DFT results

Measurements on MgSb2O6 (P42/mnm) find a volume of 10.97 Å³/atom (diffraction). Within DFT (r2SCAN), MgSb2O6 [P-31m] is found to have a volume of 11.7 Å^3/atom.
Within hybrid DFT (HSE06), LuAuOSe [No. 67] is found to have a calculated Eg (direct) of 0.96 eV.
LuRuRhSn intermetallic [No. 216] was studied in DFT (r2SCAN), where its theoretical density equals 12.06 g cm⁻³, its E_hull (compound itself excluded from the hull) equals -23 meV atom⁻¹, its cohesive energy of the solid equals 5.55 eV atom⁻¹ and its density of states at the Fermi energy equals 0.12 per eV per atom.
copper iron iodide (Cu₂FeI₄) [No. 121] was studied in r2SCAN+U, where its net spin moment equals 0.00 μB/atom.
Within r2SCAN+rVV10, barium calcium chloride (Ba₂CaCl₆) [No. 14] is found to have a volume of 29.1 Å^3/atom.
As measured, TlInSe2 (I4/mcm) has a volume of 27.77 Å³/atom (diffraction). Within HSE06+D3, thallium indium selenide (TlInSe₂) [No. 140] is found to have a volume of 26.6 Å^3/atom.
Experimentally, Ag2Se (P212121) has a formation enthalpy of -37.67 kJ/mol. silver selenide (Ag₂Se) [No. 63] was studied in r2SCAN+D4, where its formation energy per atom equals -0.10 eV atom⁻¹.
Within DFT (r2SCAN), TaNb₂Os₄Ir intermetallic [No. 6] is found to have a volume of 15.6 Å^3/atom.
Measurements on HgGa2S4 (I-4) find a density of 5 g/cm³ (defect chalcopyrite). Within r2SCAN+rVV10, defect chalcopyrite HgGa₂S₄ is found to have a theoretical density of 4.96 g cm⁻³, an E_hull (compound itself excluded from the hull) of -26 meV atom⁻¹ and a cohesive energy of the solid of 3.41 eV atom⁻¹.
In the lab, Li2CoCl4 (Cmmm) shows a saturation moment per atom of 0.34 μB (powder, in a saturating field, 2.5 K, SQUID magnetisation at 70 kOe). orthorhombic Li₂CoCl₄ spinel was studied in r2SCAN+rVV10, where its net spin moment equals 0.00 μB/atom.
As measured, EuPdPb (Pnma) has a saturation moment per atom of 2.133 μB (powder, in a saturating field, 3 K, vibrating sample magnetometry at 80 kOe). Within DFT (PBE), EuPdPb intermetallic [No. 62] is found to have a site magnetic moment (max.) of 6.74 μ_B, a net magnetization of 1.07 T, an absolute spin polarisation at the Fermi level of 40 % and an energy of the lowest non-ferromagnetic order relative to the ferromagnetic state of 0.0 meV per magnetic atom.
Within DFT (r2SCAN), cadmium chromium selenide (CdCrSe₂) [No. 8] is found to have a theoretical density of 5.55 g cm⁻³, a cohesive energy of the solid of 3.03 eV atom⁻¹ and a density of states at the Fermi energy of 0.035 per eV per atom.